When CaSiF6 in Cmc21, #36 is calculated with r2SCAN, the density is 3.18 g/cm³, the energy above competing phases is 36 meV/atom and the cohesive energy is 5.24 eV/atom. In experiments on CaSiF6 (phase not stated), the density is 2.662 g/cm³ (290.7 K).

When LaAuAs in P63/mmc is calculated with r2SCAN, the bulk modulus is 78 GPa.

When Ni<sub>2</sub>Sr in No. 227 is calculated with r2SCAN, the volume is 17 Å³ per atom.

We ran r²SCAN+D4 on Bi<sub>2</sub>O<sub>2</sub>Te in No. 139 and found that its formation energy is -1.0 eV per atom.

We ran r²SCAN+D4 on LiNb3O6 in Immm and found that its volume is 12 Å³ per atom.

We ran r2SCAN on YbHBr in No. 129 and found that its bulk modulus is 23 GPa.

When KVHCl2 in Cmcm is calculated with r²SCAN+U+rVV10, the formation energy is -1.4 eV per atom.

We ran GW (G₀W₀@HSE06) on BiBaF<sub>6</sub> in No. 148 (start: HSE06) and found that its calculated band gap is 3.5 eV.

When MnCa<sub>2</sub>Ge<sub>2</sub> in No. 12 is calculated with r2SCAN, the largest atomic moment is 3.86 μB, the magnetisation is 0.00 T, the size of the spin polarisation at Fermi level is 0.0 % and the lead of parallel spins over the best other order is -65 meV per magnetic atom.

When NbSr<sub>3</sub>N<sub>3</sub> in No. 63 is calculated with r2SCAN, the volume is 20 Å³ per atom.

When InCo<sub>2</sub>Hf<sub>2</sub> in No. 65 is calculated with r2SCAN, the formation energy is -0.3 eV per atom.

When AlPt<sub>2</sub> in No. 225 is calculated with PBE, the magnetic moment is 0.0 μB per atom.

When CrCsF<sub>6</sub> in No. 148 is calculated with r²SCAN+U, the volume is 17 Å³ per atom.

When Ni<sub>2</sub>BaF<sub>6</sub> in No. 225 is calculated with r2SCAN, the volume is 14 Å³ per atom.

When Pb<sub>2</sub>Na<sub>2</sub>O<sub>5</sub> in No. 12 is calculated with r2SCAN, the formation energy is -1.3 eV per atom.

When V<sub>2</sub>N<sub>3</sub> in No. 164 is calculated with HSE06, the calculated band gap is 0.0 eV.

When BeZrB in No. 194 is calculated with r2SCAN, the formation energy is -0.6 eV per atom.

We ran r²SCAN+rVV10 on Sc<sub>2</sub>PdBaSe<sub>6</sub> in No. 12 and found that its formation energy is -1.4 eV per atom.

We ran r2SCAN on Al<sub>2</sub>GaNb in No. 139 and found that its magnetic moment is 0.0 μB per atom.

We ran r2SCAN on CsAsO<sub>3</sub> in No. 20 and found that its volume is 21 Å³ per atom.

We ran r2SCAN on Mn<sub>3</sub>BaP<sub>3</sub> in No. 25 and found that its formation energy is -0.7 eV per atom.

When Sn<sub>2</sub>Rb<sub>2</sub>O<sub>3</sub> in No. 199 is calculated with r²SCAN+rVV10, the magnetic moment is 0.0 μB per atom.

We ran HSE06 on ordered Ba<sub>0.2</sub>Sr<sub>0.8</sub>O in No. 139 and found that its calculated band gap is 3.6 eV.

We ran r²SCANh on Mg2TiO4 in P4122 and found that its volume is 11 Å³ per atom.

When PdP2 in C2/c is calculated with HSE06, the calculated band gap is 0.5 eV.

When BiTeF in P63mc is calculated with r2SCAN, the electronic permittivity by r2SCAN is 8.48.

When hexagonal CoBaO<sub>3</sub> is calculated with r²SCAN+U, the density is 6.13 g/cm³ and the energy above competing phases is -31 meV/atom. Experimentally, it has a density of 6.1 g/cm³ (BaNiO3 type).

When InNaSi<sub>2</sub>O<sub>6</sub> clinopyroxene is calculated with r2SCAN, the volume is 12 Å³ per atom. Measurements on InNaSi2O6 (C2/c) find a volume of 11.59 Å³/atom (diffraction).

We ran r²SCAN+rVV10 on SnKON in No. 156 and found that its magnetic moment is 0.0 μB per atom.

When RuK<sub>3</sub>O<sub>4</sub> in No. 121 is calculated with r2SCAN, the spin polarisation of a current along its best direction is 0.0 %, the largest altermagnetic splitting is 0.00 eV and the mean altermagnetic splitting is 0.000 eV.

When AlScTlF<sub>7</sub> in No. 6 is calculated with HSE06, the calculated least direct gap is 5.64 eV.

We ran r2SCAN on TcCu<sub>3</sub>Pb<sub>4</sub>O<sub>12</sub> in No. 146 and found that its formation energy is -1.0 eV per atom.